Computed values

Calculations on NaTlNiF₆ in P3̄1c with r²SCAN+U shifted to the HSE06 gap yield an ordinary-ray index of refraction at a wavelength of 589 nm of 1.60 and a refractive index for 589 nm light polarised parallel to the c-axis of 1.53.
Calculations on Zr₂TaC₃ in I4/mmm with DFT (r2SCAN) yield an avg. Bader vol. (Zr) of 11.1 Å³, an avg. Bader vol. (Ta) of 11.5 Å³ and an avg. Bader vol. (C) of 13.4 Å³.
Calculations on Pd₃Sb in Pmmn with DFT (r2SCAN) (remark: elastically unstable) yield a C11 of 218 GPa, a C12 of 136 GPa, a C13 of 132 GPa, a C22 of 206 GPa, a C23 of 148 GPa and a C33 of 173 GPa.
With r²SCAN+rVV10, we obtain for C₁₈H₁₀F₄ in P1̄ a heat of formation of -0.25 eV per atom.
Calculations on Mg₄IrAg in C2/m with DFT (r2SCAN) yield a spectral width of the hyperbolic regime of 0.00 eV and a mean interband ε″ (800–2500 nm) of 30.
With DFT (r2SCAN), we obtain for Ba₂Ag₄Zn₃In in P4̄m2 a Drude plasma frequency of 3.83 eV, a square root of the mean-square Fermi velocity of 5.40 ×10⁵ m/s, a ρ0 × λ of 19.7 ×10⁻¹⁶ Ω m², a minimum plasma frequency of 3.18 eV, a largest principal plasma frequency of 4.11 eV and a ρλ along the most favorable axis of 16.7 ×10⁻¹⁶ Ω m².
With DFT (r2SCAN), we obtain for the 119Sn Mössbauer spectrum of CaPt₅Sn₂ in Immm a tin isomer shift referenced to SnO₂ or CaSnO₃ of 1.53 mm/s, a ΔEQ(Sn) of -1.15 mm/s, an electric field gradient Vzz at Sn of 13.2 ×10²¹ V/m² and a tin electric field gradient (EFG) asymmetry parameter of 0.59.
With r²SCAN shifted to the HSE06 gap, we obtain for KZnPd₂F₈ in P1̄ a calculated offset of the absorption onset above the band gap of 0.07 eV, a photon energy hν at the 10 per micron onset of direct absorption of 0.69 eV, a direct absorption coefficient at 589 nm of 0.00 per μm and a theoretical maximum power conversion efficiency of a 0.5 μm thick solar cell from direct absorption of 12.5 %.
With DFT (r2SCAN), we obtain for C₁₄H₁₈N₂O in P1̄ a r2SCAN band gap without spin-orbit coupling of 2.96 eV.
With DFT (r2SCAN), we obtain for Ti₂RhC in R3̄m a Ti 3d PDOS at EF (states/eV/Ti atom) of 0.59, a Rh 4d PDOS at EF (states/eV/Rh atom) of 0.80 and a C 2p PDOS at EF (states/eV/C atom) of 0.058.
Calculations on bismuth chromite in R3m with hybrid DFT (HSE06) yield a calculated minimum direct band gap of 3.37 eV and a bandgap calculated with spin–orbit coupling (SOC) of 3.00 eV. As measured, BiCrO3 (monoclinic distorted perovskite, C2/c) has a band gap of 1.4 eV (powder, soft X-ray emission and absorption).
Calculations on 3R-Nb₂CS₂ with r²SCAN+rVV10 yield a 4d-projected electron count per Nb site in the occupied bands of 3.9, a 2p-projected electron count per C site in the occupied bands of 3.2, a band center ε_2p − EF of occupied C states of -4.59 eV, a 3p-projected electron count per S site in the occupied bands of 4.4 and a band center ε_3p − EF of occupied S states of -3.42 eV.